With Boltzmann equation in r2SCAN+rVV10, we obtain for Pt$_3$CuO$_4$ (space group Pmna) (temperature: 300) a r2SCAN Boltzmann-equation mean phonon linewidth relative to frequency at 300 K of 0.44 % and a proportion of κ$_L$ due to wave-like phonon tunnelling at 300 K (Boltzmann equation, r2SCAN) of 0.33 %.
With r²SCAN, we obtain for Sr6La2Al4O15 (space group Cmc21) a formation energy from the elements of -3.29 eV atom⁻¹.
Calculations on ZrPt$_2$Se$_4$ (space group I4$_1$/a) (gap: G0W0, wavelength: 248, period: 100, width: 30, height: 150) with r2SCAN+rVV10 with the gap of G0W0@r2SCAN, with independent particles yield a film RI at 248 nm of 2.78 and an extinction coefficient k of the film at 248 nm of 2.52.
With r²SCAN, we obtain for the (101) surface of Zr2OsPtSb2 (space group P-4m2) (remark: may be polar) a γ$_{surf}$ of 1.66 J/m2.
With r2SCAN+rVV10, we obtain for Ga$_3$Cd$_2$Sr$_3$KGe$_{18}$ (space group R3) a magnetic moment per atom of 0.00 μB/atom.
Calculations on SnInIr$_4$Hf$_2$ (space group P4/mmm) with GGA-PBEsol yield a formation energy from the elements of -0.65 eV atom⁻¹.
With r²SCAN, we obtain for Pb$_3$BaO (space group P4/nmm) a magnetic moment per atom of 0.00 μB/atom.
Calculations on a (213)-oriented AgLaCaSe$_3$ surface (space group Pnma) with r²SCAN yield a γ$_{surf}$ of 0.62 J/m2.
Calculations on Zn$_2$MgS$_3$ (space group I$\bar{4}$m2) with r2SCAN+rVV10 yield a volume of 20.4 Å3/atom.
With r2SCAN+rVV10, we obtain for ordered W$_{0.5}$Mo$_{0.5}$S$_2$ (space group Pmma) a mass per unit volume of 6.24 g/cm^3, an energy relative to competing phases of -2 meV atom⁻¹ and an energy of cohesion of 5.41 eV atom⁻¹.
Calculations on NbSn$_2$Se$_2$ (space group P6$_3$/mmc) with rev-vdW-DF2 yield a formation energy from the elements of -0.54 eV atom⁻¹.
With HSE, we obtain for Ga$_3$Sr$_3$N$_5$ (space group P$\bar{1}$) a calculated band-gap energy of 2.58 eV.
Calculations on CdBe4Te5 (space group P-4m2) with r2SCAN+rVV10, harmonic yield a lowest Γ-point optical phonon frequency (r2SCAN, negative if imaginary) of 19 cm-1, a r2SCAN frequency of the highest-lying Γ phonon before the LO-TO correction of 522 cm-1, a r2SCAN frequency of the softest cell-doubling mode (imaginary shown as negative) of -14 cm-1, a softest unstable phonon frequency calculated with the r2SCAN functional (negative, or 0 if there is none) of -14 cm-1 and a highest r2SCAN phonon frequency of 523 cm-1.
Calculations on a (107)-oriented Hg$_2$Sr$_3$H$_4$ surface (space group I4/mmm) with r²SCAN yield a γ$_{surf}$ of 0.55 J/m2.
Calculations on In$_4$S$_5$ (space group P$\bar{3}$m1) with r2SCAN+rVV10 yield a calculated band-gap energy of 0.00 eV. In experiments on In4S5 (phase not stated), the band gap is 0.9 eV (single crystal, 293 K, p-type, from half-maximum of long-wavelength photoresponse edge, photoconductivity spectral edge).
Calculations on TiNi$_6$O$_8$ (space group Fm$\bar{3}$m) with r2SCAN+U+rVV10 yield a bulk elastic modulus of 182 GPa.
Calculations on kyanite (Al$_2$SiO$_5$) (space group P$\bar{1}$) (temperature: 300) with r²SCAN yield a κ$_L$ along c at 300 K (r2SCAN-BTE) of 24.41 W m-1 K-1. In the lab, it shows a thermal conductivity of 14.18 W/(m K) (kyanite, 295 K).
With r2SCAN+U, we obtain for NaPb2Mn2V3O12 (space group I-42d) a site magnetic moment (max.) of 4.18 μ_B, a saturation magnetisation μ_0M_s of 0.00 T and a ferromagnetic stabilization energy relative to the lowest competing magnetic order of -1 meV per magnetic atom.
Calculations on baddeleyite-type TiO$_2$ with r2SCAN+rVV10 yield a volume of 9.6 Å3/atom. Experimentally, it has a volume of 8.68 Å³/atom (diffraction).
Calculations on ordered Ga$_{0.75}$Al$_{0.25}$Sb (space group I$\bar{4}$2m) with r2SCAN+rVV10 with independent particles and G0W0's gap yield a polarization anisotropy of the absorption onset of 0.00 eV, an electronic contribution to the relative permittivity at the independent-particle level of 12.41, a maximum theoretical power conversion efficiency (PCE) of a solar absorber layer 30 nm thick of 10.5 % and an optical absorption coefficient α at 589 nm of 6.77 per μm.
With r²SCAN, we obtain for Y$_2$SrH$_4$O$_2$ (space group I4/mmm) a volume of 14.0 Å3/atom.
Calculations on Sc$_2$PbO$_4$ (space group Pnma) with r2SCANh (remark: without LO-TO splitting) yield a highest optical phonon frequency at Γ of 637 cm-1.
With r2SCAN+D4, we obtain for Ge$_{19}$S$_{22}$ (space group Amm2) a volume of 24.6 Å3/atom.
With HSE, we obtain for ordered Hg$_{0.5}$Cd$_{0.25}$Zn$_{0.25}$Te (space group P$\bar{4}$2m) a calculated minimum direct band gap of 0.85 eV.
With r2SCAN+rVV10, we obtain for a (10$\bar{1}$1)-oriented Tc$_3$Mo$_2$Nb surface (space group P$\bar{3}$m1) a γ$_{surf}$ of 3.27 J/m2.
Calculations on TaCaN$_2$ (space group R$\bar{3}$m) (spin-orbit: if heavy) with Eliashberg theory (on r2SCAN's linear response, with PBEsol's spin-orbit correction) yield a superconducting transition temperature from isotropic Eliashberg theory of 16.4 K, a superconducting transition temperature from anisotropic Eliashberg theory in r2SCAN, including any correction for spin-orbit coupling of 16.7 K, a total EPC strength of 1.25, a logarithmic average phonon frequency ω$_{log}$ in r2SCAN, including any spin-orbit correction of 17.8 meV, a r2SCAN electronic specific heat coefficient γ, including any spin-orbit correction of 6.49 mJ/(mol K²) and a London magnetic penetration depth of the defect-free crystal (r2SCAN plus any SOC correction) of 55 nm.
With r²SCAN, we obtain for Nb$_3$As$_2$Te (space group P$\bar{6}$m2) a mass per unit volume of 8.14 g/cm^3, an energy relative to competing phases of 117 meV atom⁻¹, an energy of cohesion of 5.14 eV atom⁻¹ and a DOS(E$_F$) of 0.47 per eV per atom.
With Boltzmann equation in r2SCAN+U, with Zn's mass set to 58.7, we obtain for ZnNiO2 (space group P4/mmm) (temperature: 300, grain: 20, mass of: Zn, mass: 58.7) (remark: without scattering by spins) a lattice thermal conductivity along the b axis at 300 K (BTE, r2SCAN+U) with the atomic mass of one element modified of 21.38 W m-1 K-1, a r²SCAN+U Boltzmann transport lattice thermal conductivity κ$_{lat}$ along c at 300 K with one element assigned a different mass of 19.54 W m-1 K-1 and an average lattice thermal conductivity for a grain size of 20 nm at 300 K (BTE, r2SCAN+U, atomic mass of one element changed) of 6.36 W m-1 K-1.
Calculations on a (100)-oriented Re$_4$W$_2$B$_3$ surface (space group Ima2) with r2SCAN+rVV10 yield a γ$_{surf}$ of 3.29 J/m2.
With isotropic Eliashberg theory in r2SCAN, we obtain for AuRa (space group Pm$\bar{3}$m) a r2SCAN superconducting transition temperature from isotropic Eliashberg theory of 0.8 K.
With GGA-PBEsol, we obtain for ScMo$_2$C$_2$H (space group Immm) a volume of 10.4 Å3/atom.
Calculations on BiAsO3 (space group Cc) with r2SCAN+D4 yield a lowest optical phonon frequency at Γ of 51 cm-1, an ω$_{max}$(Γ) with LO–TO splitting of 749 cm-1 and a lowest principal value of static ε$_r$ of 10.09.